Computed values

| formula | symmetry | functional | isotropic modulus of rigidity [GPa] | polycrystalline elastic modulus E [GPa] | isotropic Poisson ratio ν | elastic stiffness coefficient c11 [GPa] | elastic stiffness coefficient c12 [GPa] | elastic stiffness coefficient c13 [GPa] | measured |
|---|---|---|---|---|---|---|---|---|---|
| aluminium arsenide | - | optB88-vdW | 41.4 | 103 | 0.248 | 106 | 49.8 | 49.8 | shear modulus = 42.4 GPa, Young's modulus = 116 GPa, Poisson's ratio = 0.3 (zincblende), C11 = 119.3 GPa (zinc blende, 300 K), C12 = 57.5 GPa (zincblende) |
| dimorphite (As4S3) | Pnma | BEEF-vdW | 1.80 | 4.69 | 0.303 | 6.7 | 3.3 | 2.9 | - |
| diaspore (aluminum oxide hydroxide) | - | vdW-DF3-opt2 | 118 | 283 | 0.197 | 336 | 89.9 | 79.1 | shear modulus = 117.2 GPa (by Brillouin spectroscopy, on a single crystal) |
| muriate of potash | - | revPBE | 7.88 | 19.6 | 0.246 | 26.7 | 6.0 | 6.0 | shear modulus = 9.47 GPa (300 K), Young's modulus = 24.1 GPa, Poisson's ratio = 0.29 (rocksalt), C11 = 40.69 GPa (NaCl type, single crystal, 298 K, adiabatic), C12 = 6.6 GPa (300 K) |